{"formula": "Hg₂BeF₆", "sg": "C2/c", "xc": "r2SCAN+rVV10", "enthalpy of formation [eV per atom]": -2.3}
{"formula": "CsPd₅Pb₃", "sg": "P4/mmm", "xc": "r²SCAN", "magnetization M [Bohr magnetons per atom]": 0.0}
{"formula": "Pb₂LaF₇", "sg": "I4/mmm", "xc": "HSE06", "calculated band gap [eV]": 6.0}
{"formula": "Li₂IrZn (1 1 0) surface", "sg": "F4̄3m", "xc": "r²SCAN", "WF [eV]": 3.8}
{"formula": "Rb₂Pd₂Pt", "sg": "R3̄m", "xc": "r²SCAN", "density ρ [g/cm³]": 5.11, "energy relative to competing phases [meV per atom]": 10, "E_coh [eV per atom]": 3.17, "N(EF) [per eV per atom]": 0.49}
{"formula": "K₃BP₂", "sg": "Immm", "xc": "r2SCAN+rVV10", "V/N [Å3/atom]": 29, "observed": "K3BP2 (C2/c): volume = 29.20 Å³/atom (diffraction)"}
{"formula": "Np2CoSb3", "sg": "P4mm", "xc": "r²SCAN", "remark": "the magnetic order is undecided", "maximum on-site magnetic moment [μ_B]": 3.75, "saturation magnetization [T]": 0.00, "modulus of the electron spin polarization P(EF) [%]": 0.0, "E(lowest non-FM order) − E(FM) [meV per magnetic atom]": -148}
{"formula": "Ag/Ag(100) (ε = +2%, T = 300 K, F = 1 ML/s)", "xc": "VASP (PBE)", "terrace migration energy Em [eV]": 0.470, "activation energy for step descent [eV]": 0.600, "log10(island count per cm2)": 12.59, "exposed seed fraction at a nominal coverage of 1 ML [%]": 30.1, "fraction of atoms exchanged into the seed layer [%]": 0.0}
{"formula": "Dy2NiSi2", "sg": "Immm", "case": "(001) surface", "xc": "r²SCAN", "WF [eV]": 3.1}
{"formula": "HgZnPo2O6", "sg": "R3", "xc": "HSE06", "calculated band gap [eV]": 3.5}
{"formula": "−1% strained Os₃Au/Ru(0001) surface at 100 Pa and 150 °C", "xc": "RPBE", "lowest ΔE for place exchange with the second layer [eV]": -0.24, "energy barrier for O + H [eV]": 1.67, "E_act for OH + H [eV]": 0.87}
{"formula": "Ru4Ga2Al2Si", "sg": "I4/mmm", "xc": "r²SCAN", "enthalpy of formation [eV per atom]": -0.6}
{"formula": "GaRuCl5", "sg": "C2/c", "xc": "a learned potential, on a structure that the potential relaxed and DFT didn't", "V_MLIP (MLIP-relaxed geometry, not DFT-relaxed) [Å3/atom]": 21.32, "ΔEf with both energy and relaxation from an ML potential instead of DFT [eV per atom]": -0.959, "MLP-predicted formation energy with respect to competing phases for a structure relaxed by the MLP only, without DFT [meV per atom]": 76}
{"formula": "YPd₂Ga₃", "sg": "P6/mmm", "xc": "r²SCAN", "enthalpy of formation [eV per atom]": -0.8}
{"formula": "CsAlW₂O₈", "sg": "P3̄m1", "xc": "r²SCAN", "density ρ [g/cm³]": 4.95, "energy relative to competing phases [meV per atom]": 23, "E_coh [eV per atom]": 6.14}
{"formula": "β-MoB2", "sg": "R-3m", "case": "interstitial H", "xc": "r²SCAN", "binding energy for single-H insertion [eV]": -1.07, "relaxation volume Ω_rel of an interstitial hydrogen atom [Å3]": 1.8, "total magnetic moment of the cell with one extra H atom relative to the pristine cell [μ_B]": 0.00}